compound, space group, case, functional, remark, result, experiment
MnFe2Ni3, "P4/mmm, tetragonal", "+1% biaxial strain parallel to (001), zero out-of-plane strain", PBE, -, density of states within about 0.2 eV of the Fermi level 0.897 states/eV per atom; spin polarisation near the Fermi level -23.08 %; largest spin moment on one atom 3.047 μB, -
SnSi11, "C222, orthorhombic", -0.8% equibiaxial strain in (001), PBEsol, -, calculated band gap 0.00 eV, -
Zr3Nb2C5, "I4/mmm, tetragonal", -, revPBE, -, density of states within about 0.2 eV of the Fermi level 0.300 states/eV per atom, -
VNbC2, "R-3m, rhombohedral", -, MS2, -, density of states within about 0.4 eV of the Fermi level 0.433 states/eV per atom, -
CuAu-ordered Ga2PAs, "P-4m2, tetragonal", -, r²SCAN, without LO-TO splitting, highest zone-center phonon 354 cm-1, -
Pt3Ni3Sn2, "P-4m2, tetragonal", -, PET-OMat-S (machine-learned potential), -, formation energy -0.31 eV/atom, -
elemental gallium, "Cmce, orthorhombic", -, PBE, -, calculated band gap 0.00 eV, "band gap = 0 eV (a metal, no gap)"
ScNbCo2Bi2, R3m, -, LDA, -, volume 18.1 Å³/atom, -
CuAlTi2O6, "R3, rhombohedral", -, PBEsol, -, elastic constant C33 303.9 GPa; elastic constant C44 72.50 GPa; Poisson's ratio (Hill average) 0.328; longitudinal speed of sound in a polycrystal 8.098 km/s; transverse speed of sound in a polycrystal 4.099 km/s; elastic Debye temperature 641.4 K, -
Sr2AgGaO4, "P4/mmm, tetragonal", "+4.5% shear, axes [110] and [001]", HSE06@PBE, -, calculated band gap 2.89 eV, -
zinc selenogallate, "I-4, tetragonal", at the lattice parameters of ZnIn2Se4, PBE, -, lowest optical phonon at the zone centre (negative if imaginary) 74.89 cm⁻¹, -
cubic gallium(III) antimonide, -, uniaxial strain ε = -0.8% along [001], r²SCAN, -, volume 28.8 Å³/atom, -
YSc2InN4, "I4/mmm, tetragonal", -, r2SCAN+rVV10, doubtful, hole mass (harmonic mean over directions) 0.532 m_e, -
ScAlO3, I4/mcm, -, PBEsol, -, electron effective mass 1.18 m_e, -
Tl2InGaSe4, "I-42m, tetragonal", "uniaxial strain ∥ [001]: +4.5%, transverse dimensions constant", HSE06@PBE, -, calculated smallest direct gap 1.363 eV, -
MoSeO4, P2/m, at 7.5 GPa, PBEsol, -, volume 11.1 Å³/atom, -